Simulation summary

Q: What does r2SCAN+D3(BJ) give for SeO2 [Pmc21, No. 26] (+2% uniaxial strain along [010])?
A: The min. optical phonon freq. at Γ (imag. as negative) is 46.36 cm^-1.

Task: estimate the r²SCAN result for CaPtP [I41md].
Answer: heat of formation -1.3 eV/atom

Q: What does B1WC give for CoPS [Pmn21] (+2% uniaxial strain along [100])?
A: The atomic volume is 13 Å3/atom.

Experiment gives CdSiO3 (P21/c) a band gap of 5.1 eV (powder, 10 K, synchrotron UV-VUV luminescence excitation edge).
Q: What does HSE06 give for CdSiO3 [R-3]?
A: The theoretical direct gap Eg,dir is 4.334 eV.